Crystal, Symmetry, Theory, Result, expt.
diamond (carbon), -, "PET-MAD, Reuss's bound at 300 K, on a structure that the potential relaxed and DFT didn't", bulk modulus 402 GPa, bulk modulus = 442 GPa (diamond)
spinel CoCr2O4, Fd-3m, HSEsol, computed least direct gap 3.72 eV, "band gap = 2.5 eV (single crystal, 10 K, optical conductivity onset from reflectivity)"